DFT results

Q: What does PBE give for the (100) surface of Na3PSe4 [P-421c] (7.4 Å film)?
A: The ionization potential is 5.62 eV.

Q: What does SevenNet-0 (machine-learned potential) give for ordered Sc0.4In0.2Al0.2Ga0.2N [Imm2, No. 44] (remark: doubtful: the cell and its end members may not have kept one structure)?
A: The energy of mixing from Sc2InAl2N5 and Sc2InGa2N5 in the Imm2 structure is 6.052 meV/atom.

Q: What does LDA give for a freestanding sheet of Ce1 I2 La1 Te1 [R3m, No. 160] (layer number N = 1) (remark: doubtful)?
A: The work function is 4.16 eV.

Q: What does PBE give for Cl2 Cu1 Li1 [P3m1, No. 156] (remark: without LO-TO splitting)?
A: The highest zone-center phonon frequency is 328 cm⁻¹.

Task: estimate the PET-OMat-S (machine-learned potential) result for Ni1 S1 Se1 [P21/c, No. 14].
Answer: volume 16.3 Å³ per atom

Task: estimate the AM05 result for the neutral Se_Ni defect in Al1 Li1 Ni4 Se8 [I-4m2, No. 119] (28-atom supercell).
Answer: density of states within about 0.4 eV of the Fermi level 0.614 states/eV per atom

Task: estimate the LDA result for the neutral Si_C defect (next to 3 Si and 1 V) in C2 Si1 V1 [P63mc, No. 186] (32-atom supercell).
Answer: density of states within about 0.4 eV of the Fermi level 0.534 states/eV per atom

Q: What does PBEsol give for Ir2 Mo1 Si2 Zr1 [Pmn21, No. 31]?
A: The volume is 14.8 Å³ per atom.

Q: What does PBE+D3(BJ) give for La4S3Te3 [Cm]?
A: The theoretical widest gap near the Fermi level is 0.876 eV and the theoretical gap between filled and empty levels is 0.876 eV.

Task: estimate the HSE06 result for the Bi_Se defect (6-fold site) in a sheet of ordered Sb2S0.5SeTe1.5 (1/4 substitution).
Answer: theoretical gap between filled and empty levels 0.000 eV

Q: What does r2SCAN give for Cd substituting for In in zinc-blende InSb [F-43m] (1 in 16)?
A: The lattice constant a is 6.546 Å, the mean distance from the doped site to its 4 nearest neighbours is 2.807 Å and the change in volume per atom is -0.643 %.

Q: What does PET-MAD-S 1.6 (machine-learned potential) give for the (110) facet of face-centered cubic actinium (film 5.9 angstroms in thickness)?
A: The surface energy is 0.68 J/m².

Task: estimate the r2SCAN result for B4 Ta3 V3 [P2/m, No. 10].
Answer: lattice constant a 5.941 Å, lattice constant b 3.173 Å, lattice constant c 5.982 Å and β of the conventional cell 90.26 °

Q: What does PBE+D3(BJ) give for the Al_Sn defect in ordered Sn0.375Si0.125Ge0.5 [P-43m, No. 215] (1/12 substitution) (remark: doubtful: it includes the strain energy of another functional's geometry)?
A: The substitution energy is 0.08 eV.

Q: What does rSCAN give for ordered Ga0.25Al0.75P0.25Sb0.5As0.25 [Pm, No. 6] (remark: doubtful: it includes the strain energy of another functional's geometry)?
A: The energy of mixing from GaAl3PSb3 and GaAl3PAs3 in the Amm2 structure is 22.91 meV/atom.

Q: What does r2SCAN+rVV10 give for Ni1 Ru1 Si2 [Pmn21, No. 31] (remark: doubtful: it includes the strain energy of another functional's geometry)?
A: The formation energy is -0.60 eV per atom.

Q: What does vdW-DF-cx give for the Li_Ga defect in Ga2 Y1 [P6/mmm, No. 191] (1/16 substitution) (remark: doubtful: it includes the strain energy of another functional's geometry)?
A: The substitution energy is 0.73 eV.

Q: What does r2SCAN give for the N_B defect in dinickel boride [I4/mcm, No. 140] (1/8 substitution) (remark: doubtful)?
A: The substitution energy is 3.01 eV.

Q: What does PBEsol give for ordered Cd0.2Zn0.8Se0.6Te0.4 [R3m, No. 160]?
A: The elastic constant C44 is 19.03 GPa.

Task: estimate the BLYP result for the neutral Va_Cd defect in B1 cadmium(II) sulfide (32-atom cell, Cd-rich growth conditions) (remark: doubtful: it includes the strain energy of another functional's geometry).
Answer: formation energy 2.18 eV

Q: What does PBE+D3(BJ) give for a sheet of Sb2Te3 [R-3m] (1 layer)?
A: The formation energy is -0.03 eV per atom.

Task: estimate the PBE+D3(BJ) result for La2BiO2 [I4/mmm].
Answer: density of states within about 0.4 eV of the Fermi level 0.163 states/eV per atom

Task: estimate the PBEsol result for a sheet of ScSbSe2Te.
Answer: theoretical band gap 0.59 eV

Task: estimate the PBEsol result for the (001) facet of ordered Hf0.5Ti0.5O2 [P21, No. 4] (film 15.2 angstroms in thickness).
Answer: surface energy 2.84 J/m²

Q: What does PBE give for Mg5Zn3Se6Te2 [P1] (remark: doubtful: it includes the strain energy of another functional's geometry)?
A: The energy of mixing from Zn4Se3Te and Mg4Se3Te in the Cm structure is -0.276 meV/atom.

Q: What does PBEsol give for the (10-10) facet of C2 Si1 Zr1 [P63mc, No. 186] (film 5.7 angstroms in thickness) (remark: doubtful: the gap is so narrow that the bands may be crossed or inverted)?
A: The theoretical smallest direct gap is 0.313 eV.

Task: estimate the HSE06@PBE result for the (110) facet of zinc-blende ZnS [F-43m, No. 216] (film 9.6 angstroms in thickness).
Answer: electron affinity 3.45 eV
As measured, the (110) surface of ZnS (F-43m) has an electron affinity of 3.8 eV ((110) face, photoemission ionisation energy minus band gap).

Task: estimate the SCAN result for ordered Ti0.5Zr0.5SnS4 [C2/m, No. 12] (remark: doubtful: it includes the strain energy of another functional's geometry).
Answer: formation energy -0.99 eV per atom

Task: estimate the MS2 result for the neutral Va_Se defect in ordered RbLiSe0.5S0.5 [P21/m, No. 11] (supercell size: 24 atoms, reference: pure elements) (remark: doubtful: it includes the strain energy of another functional's geometry).
Answer: formation energy 4.63 eV

Q: What does PBE+D3(BJ) give for ordered Sn0.5Ge0.5Bi2Te4 [Cm, No. 8]?
A: The formation energy is -0.21 eV per atom.

Task: estimate the r2SCAN result for the (0001) surface of trigonal Te [P3221] (13.9 Å film).
Answer: mean distance to the nearest neighbour 2.738 Å, distance between the film's outermost nuclei 11.10 Å and shortest distance between two atoms 2.664 Å

Task: estimate the HSE06 result for a freestanding sheet of ordered TiSe0.5S1.5.
Answer: theoretical band gap 1.31 eV